MACE-MPA-0 (machine-learned potential) run on PbZn5SeTe5 (P3m1) finished: elastic stiffness constant C11 = 63.50 GPa, elastic stiffness constant C12 = 30.62 GPa, elastic stiffness constant C13 = 23.37 GPa, elastic stiffness constant C33 = 69.41 GPa, elastic stiffness constant C44 = -1.57 GPa
HSE06@PBE run on GaAl6PAs6 (Cm) finished: theoretical smallest direct gap = 2.336 eV
DFT-r2SCAN run on Sr2MgGe2O7 (P-421m), -0.5% uniaxial strain along [001] finished: theoretical smallest direct gap = 4.430 eV
DFT-PBE run on Zn4InGaO7 (P63/mmc), (0001) biaxial strain, ε = -2.4% finished: theoretical band gap = 0.94 eV; vs expt.: Zn4InGaO7 (amorphous): optical gap 2.85 eV (298 K, nominal target composition, film Zn content differs, Tauc plot)
MACE-MPA-0 (machine-learned potential) run on Ti2CS (P63/mmc) finished: formation energy from the elements = -1.27 eV per atom
MACE-MPA-0 (machine-learned potential) run on PdPtGe2 (P4mm), input structure in space group P4mm finished: V/N = 16.0 Å³/atom
SevenNet-0 (machine-learned potential) run on GeSi6C7 (R3m) finished: V/N = 10.7 Å³/atom
PET-OMat-S (machine-learned potential) run on TaIr (P4/mmm) (remark: without LO-TO splitting) finished: ω_max(Γ) = 166 cm^-1
DFT-PBE run on VNbN2 (P4/mmm) finished: magnetic moment = 0.26 Bohr magnetons per atom
SevenNet-l3i5+D3(BJ) (machine-learned potential) run on LaOBiTe2 (P4/nmm) finished: lowest q = 0 optical phonon frequency ν_opt (minus sign if imaginary) = 16.97 cm^-1
DFT-PBEsol run on PbAl2HfO6 (I-42m) finished: V/N = 10.3 Å³/atom
DFT (LDA) run on hcp Ir (P63/mmc) finished: V/N = 14.0 Å³/atom; vs expt.: Ir (Fm-3m): volume 14.15 Å³/atom (diffraction)